First-principles data

Task: estimate the HSE06 result for a sheet of W2S3Se (-1% biaxial strain in its plane) (remark: doubtful).
Answer: electron affinity 3.72 eV

Task: estimate the MACE-MPA-0 (machine-learned potential) result for SrZrO3 (P4/mbm).
Answer: mean atomic volume 14.4 Å3/atom
Measurements on SrZrO3 (Pnma) find a volume of 13.79 Å³/atom (diffraction).

Task: estimate the PBE result for HfLi5P3 (C2/c) ((001) plane strained biaxially by -2.4%).
Answer: strain energy Es 6.607 meV/atom and mean biaxial stress (tension positive) -2.515 GPa

Task: estimate the PBE+D3(BJ) result for BiSSbTe2 (R3m) (remark: without LO-TO splitting).
Answer: highest optical phonon frequency at Γ 203 cm⁻¹

Q: What does LAK give for CdHgS4Zn2 (Cm)?
A: The theoretical band gap is 1.63 eV.

Task: estimate the PBEsol result for Ti2Pt2GeSi (R3m) (-1% biaxial strain in the (11-20) plane).
Answer: mean atomic volume 16.7 Å3/atom

Q: What does PBE give for BiGeO6PbTa (F-43m)?
A: The density is 8.151 g/cm³, the average distance from each atom to its closest neighbor is 2.224 angstrom, the unit-cell edge length a is 8.545 angstrom and the mean Bi-site bond distance (CN = 6) is 2.286 angstrom.

Q: What does RPBE give for MoN4Zr3 (P-6m2)?
A: The density of states within about 0.2 eV of the Fermi energy is 0.573 states/eV per atom.

Q: What does MACE-MPA-0 (machine-learned potential) give for lithium niobite (LiNbO2) (P6_3/mmc) ((0001) plane strained biaxially by +1%)?
A: The mean atomic volume is 10.3 Å3/atom.
Measurements on unstrained LiNbO2 (P63/mmc) find a volume of 9.66 Å³/atom (diffraction).

Q: What does r²SCAN give for InN3ScY (Pm)?
A: The mean atomic volume is 13.0 Å3/atom.

Task: estimate the PBE result for Hf3TiO8 (Immm) (remark: doubtful).
Answer: me* 1.41 m_e

Q: What does PBEsol give for CoZn (P-6m2) (ε_biax = +2.25% in the (0001) plane, all other strains zero)?
A: The density of states within about 0.2 eV of the Fermi energy is 1.161 states/eV per atom, the Fermi velocity averaged over the Fermi surface is 2.516 10⁵ m/s, the spin polarisation of the electronic states near the Fermi level is -64.65 %, the maximum atom-resolved spin moment is 1.350 μB, the strain energy Es is 12.34 meV/atom and the mean biaxial stress (tension positive) is 7.666 GPa.